DFT results

We ran PBE on NbReSe2Te2 (P2/m) and found that its theoretical band gap is 0.00 eV.
We ran HSE03 on NiKNaF4 (I4mm, tetragonal) (remark: doubtful: the step to a band edge, which was taken from another method's bands, may not hold here) and found that its theoretical band gap is 5.15 eV.
We ran HSE06@PBE on In2GaAlO6 (P-6m2) (-1.5% biaxial strain in the (0001) plane) and found that its theoretical band gap is 3.29 eV.
We ran HSE06 on MoHfN2 (P-3m1, trigonal) and found that its theoretical band gap is 0.00 eV.
When RuPbO4 (Cmmm, orthorhombic) is calculated with vdW-DF-cx, the theoretical band gap is 0.00 eV.
When TaBiPb2O6 (I4/m, tetragonal) is calculated with PBE, the theoretical band gap is 1.26 eV.
We ran WC on Ba3HfTi2O9 (Pmm2) (+1.6% biaxial strain in the (001) plane, other dimensions held) and found that its theoretical band gap is 2.04 eV.
We ran HSE06@PBE on Zr2SrBaO6 (Amm2, orthorhombic) (uniaxial strain ∥ [001]: -0.5%) and found that its theoretical band gap is 5.16 eV.
We ran LDA on palladium monotelluride (R-3m, rhombohedral) (using the PtTe cell parameters) and found that its theoretical band gap is 0.00 eV. Measurements on unstrained PdTe (P63/mmc) find a band gap of 0 eV (a metal, no gap).
When V3Ga3N8 (Pm, monoclinic) (uniaxial strain ∥ [001]: +3%) is calculated with HSE06, the theoretical band gap is 1.51 eV.
When RbCdSb (P4/nmm) (-1.2% biaxial strain in the (001) plane) is calculated with PBE0, the theoretical band gap is 0.00 eV.
When Ga3YN4 (Pmmm, orthorhombic) is calculated with PBE, the theoretical band gap is 0.00 eV.
When HfFe2BaO6 (R3, rhombohedral) is calculated with HSE06, the theoretical band gap is 3.39 eV.
We ran PBEsol on Sn3TiS7Se (P3m1, trigonal) and found that its theoretical band gap is 0.24 eV.
We ran HSE06 on hexagonal tungsten silicide (P6222, hexagonal) and found that its theoretical band gap is 0.42 eV. In the lab, WSi2 (hexagonal, P6222) shows a band gap of 0.4 eV (film, from temperature dependence of resistivity, resistivity versus temperature).
When an atomically thin sheet of tungsten(IV) telluride (isotropic in-plane strain of +0.5%) is calculated with HSEsol (remark: doubtful: the step to a band edge, which was taken from another method's bands, may not hold here), the theoretical band gap is 1.67 eV.
When AuRbSe (Cmcm, orthorhombic) (strained +3% in shear between [001] and [010]) is calculated with GW (G0W0@PBE), the theoretical band gap is 2.95 eV.
We ran PBEsol on MoZrP2 (Imm2, orthorhombic) (+1.5% axial strain along [001] at fixed cross-section) and found that its theoretical band gap is 0.00 eV.
We ran vdW-DF-cx on RhSi (P21/c) (-1% biaxial strain in the (100) plane) and found that its theoretical band gap is 0.00 eV.
When In5P4As (I-4) (at 4 GPa) is calculated with HSE06@PBE, the theoretical band gap is 1.25 eV.
We ran r2SCAN on TiHf3CN3 (P4mm, tetragonal) (ε_biax = +1% in the (110) plane) and found that its theoretical band gap is 0.00 eV.
When cubic BiRb3 (Fm-3m, cubic) (uniaxial strain ∥ [111]: +1.5%) is calculated with LDA (remark: doubtful: the gap is so narrow that the bands may be crossed or inverted), the theoretical band gap is 0.05 eV.
When monoclinic hafnium dioxide (P21/c, monoclinic) is calculated with PBE0@PBE, the theoretical band gap is 6.52 eV. Measurements on it find a band gap of 5.8 eV (monoclinic).
We ran HSEsol on TiGeO4 (P21/c, monoclinic) (uniaxial strain ∥ [100]: -4.5%) and found that its theoretical band gap is 3.31 eV.
We ran revTPSS on NbBiLi2O6 (R-3, rhombohedral) and found that its theoretical band gap is 1.60 eV.
We ran PBE on LuGaO3 (P63/mmc) (-2.4% uniaxial strain along [1-100]) and found that its theoretical band gap is 2.43 eV.
When cubic trilithium bismuthide (Fm-3m, cubic) (+2.4% biaxial (001) strain at constant perpendicular cell length) is calculated with PBEsol, the theoretical band gap is 0.33 eV. As measured, unstrained Li3Bi (Fm-3m) has a band gap of 0.7 eV (thermal gap).
We ran r2SCAN on NbHfO4 (R-3m, rhombohedral) (ε_biax = -3% in the (0001) plane) and found that its theoretical band gap is 0.00 eV.
We ran PBEsol on Al2NiCo (P4/mmm, tetragonal) (P = 6 GPa) and found that its theoretical band gap is 0.00 eV.
We ran HSE06 on In5GaAs6 (Cm) (+3.6% biaxial strain in the (001) plane, other dimensions held) (remark: doubtful: the gap is so narrow that the bands may be crossed or inverted) and found that its theoretical band gap is 0.12 eV.
We ran PBE on ZnCa4O5 (I4/mmm, tetragonal) (uniaxial strain ∥ [001]: +1.6%) and found that its theoretical band gap is 2.33 eV.
We ran PBE on Bi2O2S (I4/mmm) (on the lattice of Bi2O2Se) and found that its theoretical band gap is 0.64 eV.